Simulation summary

1. BiGeScTe4 (R3m, rhombohedral): hybrid DFT (HSE06) computed largest energy gap near the Fermi level 1.120 eV, computed energy of the lowest unoccupied state relative to the highest occupied state 1.120 eV
2. Ba3H12Li2Na2Sr (P-4m2, tetragonal): HSE06@PBE computed largest energy gap near the Fermi level 2.818 eV, computed energy of the lowest unoccupied state relative to the highest occupied state 2.818 eV
3. BaSrTi2O6 (Cm), neutral Ti vacancy (site 1 of 2), 30-atom cell: AM05 computed largest energy gap near the Fermi level 1.708 eV, computed energy of the lowest unoccupied state relative to the highest occupied state 0.000 eV; vs measured: BaSrTi2O6 (alloy, Pm-3m): band gap = 3.46 eV (film, optical absorption edge)
4. AsGa6P5 (P3m1, trigonal), point defect As_P[0] (site 2 of 5), 36-atom cell: DFT-PBEsol computed largest energy gap near the Fermi level 1.264 eV, computed energy of the lowest unoccupied state relative to the highest occupied state 1.264 eV
5. Ga4Te2SeS (P3m1), Si substituting for Ga (site 3 of 8), 12.5% Si: hybrid DFT (HSE06) (remark: doubtful: the moment doesn't fit the electron count, so bands are partly filled on this k-mesh) computed largest energy gap near the Fermi level 0.297 eV, computed energy of the lowest unoccupied state relative to the highest occupied state 0.000 eV, net magnetic moment of the simulation cell (spin only) 0.623 Bohr magnetons, largest atomic spin magnetic moment 0.091 Bohr magnetons
6. beta-Ga2O3 (C2/m), neutral O interstitial, 30-atom cell: PBE+D3(BJ) computed largest energy gap near the Fermi level 2.153 eV, computed energy of the lowest unoccupied state relative to the highest occupied state 2.153 eV; vs measured: undoped Ga2O3 (β, C2/m): band gap = 4.6 eV
7. Ge4SSnTe4 (R3m, rhombohedral), point defect Br_Te (site 2 of 4), 8.33% Br: DFT (LDA) computed largest energy gap near the Fermi level 0.344 eV, computed energy of the lowest unoccupied state relative to the highest occupied state 0.000 eV
8. luzonite AlAs4Ga3, point defect Sn_Ga, 1 in 12: DFT (LDA) computed largest energy gap near the Fermi level 0.351 eV, computed energy of the lowest unoccupied state relative to the highest occupied state 0.000 eV; vs measured: Ga0.75Al0.25As (alloy, F-43m): band gap = 1.81 eV (film, 300 K, direct, reflectivity)
9. Al3Ga2InN6 (Cm, monoclinic), point defect Ge_Al (site 3 of 3), 16.7% Ge: TPSS computed largest energy gap near the Fermi level 1.618 eV, computed energy of the lowest unoccupied state relative to the highest occupied state 0.000 eV
10. AlBN2 (P3m1, trigonal), point defect Pb_Al, 1 in 9: DFT (LDA) computed largest energy gap near the Fermi level 1.999 eV, computed energy of the lowest unoccupied state relative to the highest occupied state 0.101 eV
11. Al2AsIn3P4 (P1, triclinic): HSEsol computed largest energy gap near the Fermi level 1.823 eV, computed energy of the lowest unoccupied state relative to the highest occupied state 1.823 eV
12. S5Se3Zn8 (P3m1, trigonal): DFT (LDA) computed largest energy gap near the Fermi level 1.261 eV, computed energy of the lowest unoccupied state relative to the highest occupied state 1.261 eV
13. O9Pb3Ti2Zr (Pm, monoclinic): hybrid DFT (HSE06) computed largest energy gap near the Fermi level 3.301 eV, computed energy of the lowest unoccupied state relative to the highest occupied state 3.301 eV
14. Ge5Si3 (P-43m, cubic), point defect Si_i[0], 32-atom cell: DFT-PBEsol computed largest energy gap near the Fermi level 0.288 eV, computed energy of the lowest unoccupied state relative to the highest occupied state 0.000 eV
15. Al2AsP (R3m, rhombohedral), point defect V_Al[0] (next to 3 As and 1 P), under +1% of biaxial strain in the (0001) plane ({111} on the underlying cubic axes), 64-atom cell: PBE+D3(BJ) (remark: doubtful: the moment doesn't fit the electron count, so bands are partly filled on this k-mesh) computed largest energy gap near the Fermi level 1.034 eV, computed energy of the lowest unoccupied state relative to the highest occupied state 0.000 eV
16. SnGeO4 (Cmmm), In substituting for Ge, 1 in 4: DFT-PBE computed largest energy gap near the Fermi level 0.761 eV, computed energy of the lowest unoccupied state relative to the highest occupied state 0.000 eV
17. InGa3Se2S2 (P3m1), neutral S vacancy (next to 3 Ga), 32-atom cell: HSEsol (remark: doubtful) computed largest energy gap near the Fermi level 0.715 eV
18. GeSe, sheet: PW91 computed largest energy gap near the Fermi level 0.886 eV, computed energy of the lowest unoccupied state relative to the highest occupied state 0.886 eV
19. Al2As3Ga4P3 (P3m1, trigonal), point defect Ge_P (site 3 of 3), 1 in 9: hybrid DFT (HSE06) computed largest energy gap near the Fermi level 1.558 eV, computed energy of the lowest unoccupied state relative to the highest occupied state 0.000 eV
20. Ge5N8Si (Pm, monoclinic), point defect V_Ge[0] (site 3 of 5), 28-atom cell: DFT (LDA) computed largest energy gap near the Fermi level 1.770 eV, computed energy of the lowest unoccupied state relative to the highest occupied state 0.000 eV
21. B1 FNa, point defect V_Na[0], 32-atom cell: DFT-PBEsol computed largest energy gap near the Fermi level 6.283 eV, computed energy of the lowest unoccupied state relative to the highest occupied state 0.000 eV; vs measured: undoped FNa (Fm-3m): band gap = 11.0 eV
22. Cd2S3SeZn2 (Pm, monoclinic), point defect V_S[0] (site 1 of 3), 32-atom cell: HSE06@PBE computed largest energy gap near the Fermi level 2.567 eV, computed energy of the lowest unoccupied state relative to the highest occupied state 2.567 eV
23. Hf3O8Zr (I-42m, tetragonal), point defect Zr_Hf[0] (site 2 of 2), 24-atom cell: DFT-PBEsol computed largest energy gap near the Fermi level 4.289 eV, computed energy of the lowest unoccupied state relative to the highest occupied state 4.289 eV
24. Al2Ga5Sb7 (Imm2, orthorhombic), point defect Li_i[0], 28-atom cell: TPSS computed largest energy gap near the Fermi level 0.479 eV, computed energy of the lowest unoccupied state relative to the highest occupied state 0.000 eV
25. AlAs2Ga (Cm, monoclinic): DFT-PBEsol computed largest energy gap near the Fermi level 0.881 eV, computed energy of the lowest unoccupied state relative to the highest occupied state 0.881 eV
26. S (P3221, trigonal), point defect Sb_S, 1 in 27: HSE06@PBE (remark: doubtful) computed largest energy gap near the Fermi level 1.540 eV; vs measured: undoped S (orthorhombic, Fddd): band gap = 2.6 eV
27. AlGaN3Sc (P3m1, trigonal): WC computed largest energy gap near the Fermi level 2.474 eV, computed energy of the lowest unoccupied state relative to the highest occupied state 2.474 eV
28. YSi2TaO8 (I-4m2): HSE06@PBE computed largest energy gap near the Fermi level 5.479 eV, computed energy of the lowest unoccupied state relative to the highest occupied state 5.479 eV
29. GeMg2O6Ti (R3, rhombohedral), point defect N_O (site 2 of 2), 1 in 24: hybrid DFT (HSE06) (remark: doubtful) computed largest energy gap near the Fermi level 2.893 eV
30. rutile O2Ti (P42/mnm, tetragonal), point defect F_O, 1 in 16: DFT-PBE computed largest energy gap near the Fermi level 2.045 eV, computed energy of the lowest unoccupied state relative to the highest occupied state 0.000 eV; vs measured: undoped O2Ti (rutile, P42/mnm): band gap = 3.0 eV
31. Ga2PAs (R3m): DFT-PBE computed largest energy gap near the Fermi level 1.077 eV, computed energy of the lowest unoccupied state relative to the highest occupied state 1.077 eV; vs measured: Ga2PAs (alloy, F-43m): band gap = 2.0 eV (300 K)
32. CSn (P63mc, hexagonal), point defect B_C (site 2 of 3), 1 in 24: revPBE (remark: doubtful) computed largest energy gap near the Fermi level 0.540 eV